Calculated properties

Within HSE12, NaCl-type cadmium(II) selenide (remark: without LO-TO splitting) is found to have a highest zone-center phonon frequency of 83 cm-1. In the lab, CdSe (wurtzite, P63mc) shows a zone-centre TO phonon of 171 cm⁻¹ (A1, Raman spectroscopy).
TiCu2Al intermetallic (space group P4mm) was studied in PBEsol, where its elastic Debye temperature equals 385.1 K.
Cu3Sn intermetallic (space group P63/mmc) ((0001) plane strained biaxially by -1%) was studied in PET-OMAD-S (machine-learned potential), where its volume equals 13.7 Å³/atom. As measured, unstrained Cu3Sn (Cmcm) has a volume of 14.28 Å³/atom (293 K, diffraction).
Within r2SCAN, MgTiCu4 (space group F-43m) is found to have a phonon-limited resistivity at 300 K of 32.4 μΩ cm.
Within PBEsol+U, CaHfO3 (calcium hafnium oxide) (space group R-3) is found to have a volume of 13.3 Å³/atom.
TiNbWRu intermetallic (space group Pmmm) was studied in r2SCAN+SOC, where its density of states within about 0.2 eV of the Fermi level equals 0.549 states/eV per atom and its mean Fermi velocity equals 4.767 10⁵ m/s.
HfTiNb6 (space group Cmmm) was studied in HSE06, where its density of states within about 0.2 eV of the Fermi level equals 1.256 states/eV per atom.
Sr4MgAg intermetallic (space group P4/mmm) was studied in PBEsol, where its lowest optical phonon at the zone centre (negative if imaginary) equals 39.41 cm⁻¹, its resistivity from phonons at 300 K (in the basal plane) equals 26.81 μΩ cm, its resistivity from phonons at 300 K (along c) equals 30.26 μΩ cm, its electron-phonon coupling constant λ equals 0.284 and its electrons' mean free path at 300 K equals 8.008 nm.
BaSr2NiO4 (space group C2/c) was studied in rigid-ion Morse (force field) (remark: without LO-TO splitting), where its highest zone-center phonon frequency equals 659 cm-1.
BaMg2AsBi (space group P3m1) was studied in TASK, where its hole mass (harmonic mean over directions) equals 0.293 m_e.
InSbSeTe2 (space group C2/m) was studied in optB88-vdW, where its volume equals 31.1 Å³/atom.
Within MS-PBEl, LaRu2SiAs (space group I4mm) (at 6 GPa) is found to have a density of states within about 0.2 eV of the Fermi level of 0.409 states/eV per atom.